trigonal Al7Co2Cu4Ni2 (P3m1, trigonal)
functional: MACE-MPA-0 (machine-learned potential)
remark: without LO-TO splitting
highest optical phonon frequency at Γ: 347 1/cm

CsKAgScCl6 (F-43m)
functional: PET-OMAD-S (machine-learned potential)
remark: without LO-TO splitting
highest optical phonon frequency at Γ: 303 1/cm

trigonal AlAsGaSb (P3m1, trigonal)
functional: PBE
remark: without LO-TO splitting
highest optical phonon frequency at Γ: 312 1/cm

tetragonal STeZn2 (P-4m2, tetragonal)
functional: Stillinger-Weber (force field)
remark: without LO-TO splitting
highest optical phonon frequency at Γ: 423 1/cm

orthorhombic Si2VZr (Pmmm, orthorhombic)
functional: PET-OMAD-S (machine-learned potential)
remark: without LO-TO splitting
highest optical phonon frequency at Γ: 408 1/cm

trigonal BeTe4Zn3 (P3m1, trigonal)
functional: PBEsol
remark: without LO-TO splitting
highest optical phonon frequency at Γ: 462 1/cm

HfZrSe4 (I-4m2), -1.5% uniaxial strain along [001]
functional: PET-OMat-S+D3(BJ) (machine-learned potential)
remark: without LO-TO splitting
highest optical phonon frequency at Γ: 214 1/cm

orthorhombic HfO4Sn (Cmmm, orthorhombic)
functional: PBEsol
remark: doubtful: two programs disagree under PBEsol; without LO-TO splitting
highest optical phonon frequency at Γ: 761 1/cm

rhombohedral AsBrMo (R3m, rhombohedral)
functional: PBE+D3(BJ)
remark: without LO-TO splitting
highest optical phonon frequency at Γ: 308 1/cm

4H-CSi (P63mc, hexagonal), at 15 GPa
functional: PBE
remark: without LO-TO splitting
highest optical phonon frequency at Γ: 956 1/cm
measured: CSi (3C (zinc blende), F-43m) at ambient pressure: highest zone-centre phonon = 797.5 cm⁻¹ (292 K, FTIR reflectance)

tetragonal NbO4Sc (P-4m2, tetragonal), at 8 GPa
functional: PBE
remark: without LO-TO splitting
highest optical phonon frequency at Γ: 669 1/cm

trigonal HfO2 (P-3m1, trigonal)
functional: PBE+D3(BJ)
remark: without LO-TO splitting
highest optical phonon frequency at Γ: 549 1/cm
measured: HfO2 (P21/c): highest zone-centre phonon = 773 cm⁻¹ (Raman scattering)